When Ti2AlN in P63/mmc is calculated with r2SCAN+SOC, the volume is 13.1 Å³ per atom. When Bi2O2Se (bismuth oxyselenide) in I4/mmm is calculated with DFT-PBEsol, the volume is 18.2 Å³ per atom. Experimentally, it has a volume of 18.49 Å³/atom (diffraction). We ran MACE-MPA-0 (machine-learned potential) on TiPdNiAl in F-43m and found that its volume is 14.0 Å³ per atom. When ordered Pd2Si0.5Ge0.5 in Imma is calculated with MACE-MPA-0 (machine-learned potential), the volume is 15.4 Å³ per atom. We ran Stillinger-Weber (force field) on Hg3ZnS2Te2 in Pmm2 and found that its volume is 27.7 Å³ per atom. We ran DFT-PBEsol on Mg5CdZn2O8 in P4/mmm (at 2.5 GPa) and found that its volume is 9.9 Å³ per atom. When ordered CdS0.25Se0.75 in R3m (biaxial ε_∥ = +1%, (0001) plane) is calculated with HISS, the volume is 27.9 Å³ per atom. When BaSrSi8O18 in P312 is calculated with SevenNet-0 (machine-learned potential), the volume is 12.5 Å³ per atom. When AgSn2 in Fm-3m (-0.8% biaxial strain in the (111) plane) is calculated with MS-B86bl, the volume is 25.3 Å³ per atom. When YBC in P-6m2 is calculated with DFT-HSE06, the volume is 10.5 Å³ per atom. When Cd2Hg3STe4 in Cm is calculated with DFT (LDA), the volume is 31.7 Å³ per atom. We ran DFT-r2SCAN on MnPt3O6 in Cmmm (remark: not the ground state) and found that its volume is 11.4 Å³ per atom.